{"formula": "Ti2HfCN2", "sg": "P3m1", "case": "-1.5% biaxial strain in the (11-20) plane", "xc": "DFT (PBEsol)", "unit-cell edge length a [Å]": 3.054, "lattice parameter c [Å]": 7.373, "calculated density [g cm⁻³]": 8.659, "mean NN distance [Å]": 2.121, "shortest C–neighbor distance in the first coordination shell [Å]": 2.121, "longest center-to-vertex distance in the C coordination polyhedron [Å]": 2.210}
{"formula": "As4O3S3", "sg": "C2, No. 5", "xc": "PBE+D3(BJ)", "average first-shell bond length around the As site [Å]": 1.837}
{"formula": "Zr2HfPb3Se9", "sg": "P3m1, No. 156", "xc": "MACE-MPA-0 (machine-learned potential)", "remark": "without LO-TO splitting", "ω_max(Γ) [cm⁻¹]": 228}
{"formula": "Nb3Si", "sg": "I-4, No. 82", "case": "(001) plane strained biaxially by -2.25%", "lab value": "unstrained Nb3Si (Pm-3m): volume 18.79 Å³/atom (diffraction)", "xc": "SevenNet-0 (machine-learned potential)", "atomic volume [Å³/atom]": 16.9}
{"formula": "TaTi", "sg": "P4/mmm, No. 123", "xc": "DFT (PBE)", "atomic volume [Å³/atom]": 17.9}
{"formula": "ZnSiS3", "sg": "R3c, No. 161", "case": "uniaxially strained by +1% along [0001]", "xc": "RPBE", "calculated direct gap E_g,dir [eV]": 0.410}
{"formula": "WTa2S6", "sg": "Cm, No. 8", "xc": "PBE+D3(BJ)", "average DOS within approximately ±0.2 eV of the Fermi level [states/eV per atom]": 0.531}
{"formula": "HfTiN2", "sg": "C2/m", "xc": "LAK", "average DOS within approximately ±0.4 eV of the Fermi level [states/eV per atom]": 0.388}